Calculations on Hg₄SnSe₂Te₃ in R-3m with PET-OMat-S (machine-learned potential) yield a V/N of 27.9 Å³ per atom.
Calculations on Rb₂K₂ZnP₂ in R-3m (+2.4% uniaxial strain along [1-100]) with DFT-r2SCAN yield a V/N of 36.7 Å³ per atom.
Calculations on BaCu₄P₂ in R-3m (-3% biaxial strain in the (0001) plane) with PET-OMat-S (machine-learned potential) yield a V/N of 16.2 Å³ per atom.
Calculations on TiAu4Zn3 in I4/mmm with SevenNet-l3i5 (machine-learned potential) yield a V/N of 16.6 Å³ per atom.
With PET-OMat-S (machine-learned potential), we obtain for wurtzite lithium bromide in P6₃mc (at 4.5 GPa) a V/N of 21.7 Å³ per atom. In the lab, LiBr (Fm-3m) at ambient pressure shows a volume of 20.81 Å³/atom (diffraction).
Calculations on CuAlSSe in I212121 (+2% biaxial strain in the (010) plane) with DFT-r2SCAN yield a V/N of 20.2 Å³ per atom.
With DFT-HSE06, we obtain for SrAg₃Al₂ in P6/mmm (+1.5% uniaxial strain along [0001]) a V/N of 21.2 Å³ per atom.
Calculations on CClN in I4mm (at 6 GPa) with r²SCAN+rVV10 yield a V/N of 16.7 Å³ per atom. When CClN (Pmmn) at ambient pressure is measured, the volume is 21.63 Å³/atom (diffraction).
Calculations on ScInGaAlAs₄ in Pm (at 2 GPa) with DFT-r2SCAN yield a V/N of 24.9 Å³ per atom.
Calculations on Mg₅Ni₆Al in Immm with r²SCAN+rVV10 yield a V/N of 13.2 Å³ per atom.
Calculations on HgMn₃S₂Te₂ in R3m with MACE-MPA-0 (machine-learned potential) yield a V/N of 28.4 Å³ per atom.
With rev-vdW-DF2, we obtain for ε-oxygen in C2/m (at 6 GPa) a V/N of 9.6 Å³ per atom.
Calculations on CaAu₄Bi₄ in I4/m with PET-OMat-S (machine-learned potential) yield a V/N of 27.5 Å³ per atom.
With GAM, we obtain for BaPbCl₄ in P4/mmm a V/N of 32.2 Å³ per atom.
With DFT-r2SCAN, we obtain for Zr₂Co₂Ag in P4/mbm a V/N of 16.2 Å³ per atom.
Calculations on Na5TlFeO4 in Cc with PBE+U yield a V/N of 15.4 Å³ per atom.
Calculations on 211 MAX phase Ti₂AlC (-3% uniaxial strain along [1-100]) with MS-PBEl yield a V/N of 13.7 Å³ per atom.
Calculations on Na₂TlNbO₄ in I-42m with DFT (LDA) yield a V/N of 15.3 Å³ per atom.
Calculations on KCdCO₃F in P-6m2 with PET-MAD-S 1.6 (machine-learned potential) yield a V/N of 13.9 Å³ per atom. When KCdCO3F (P-6m2) is measured, the volume is 14.44 Å³/atom (293 K, diffraction).
With MACE-MPA-0 (machine-learned potential), we obtain for WCu₃Ni₄ in I4/mmm a V/N of 11.9 Å³ per atom.
Calculations on Fe3Co5Pd2 in P3m1 with DFT-r2SCAN yield a V/N of 12.2 Å³ per atom.
With rVV10, we obtain for C₆H₁₅Cl₃CuN₂O in Pna2₁ (at 0.5 GPa) a V/N of 9.4 Å³ per atom. When C6H15Cl3CuN2O (Pna21) at ambient pressure is measured, the volume is 9.76 Å³/atom (93 K, diffraction).
With MACE-MPA-0+D3(BJ) (machine-learned potential), we obtain for BaP₂O₄H₄ in Ccce a V/N of 13.7 Å³ per atom. When it is measured, the volume is 13.64 Å³/atom (296 K, diffraction).
With DFT-PBEsol, we obtain for Au₂CdSiS₃Se in Cm a V/N of 21.7 Å³ per atom.
With r²SCAN-L, we obtain for TiMoNi2Al4 in Pmm2 a V/N of 13.8 Å³ per atom.
With SevenNet-0 (machine-learned potential), we obtain for CsScCdF₆ in P312 a V/N of 21.2 Å³ per atom.
Calculations on silver aluminum sulfide in Pna2₁ (+3% uniaxial strain along [001]) with HSE12s yield a V/N of 21.7 Å³ per atom. Experiment gives unstrained AgAlS2 (P3m1) a volume of 18.14 Å³/atom (diffraction).
Calculations on Sn3SSe2Te3 in P3m1 with r²SCAN+rVV10 yield a V/N of 28.8 Å³ per atom.
With DFT-PBEsol, we obtain for LiSeAsS in Cm (+0.5% biaxial strain in the (100) plane) a V/N of 19.8 Å³ per atom.
Calculations on Co₂AgNi in P4/mmm with EAM (force field) yield a V/N of 12.9 Å³ per atom.
With SOGGA, we obtain for Ti₃MoSi₄ in Pmmm (-3% biaxial strain in the (001) plane) a V/N of 13.6 Å³ per atom.
Calculations on DyPtSb in I-4m2 with DFT-PBEsol yield a V/N of 23.3 Å³ per atom.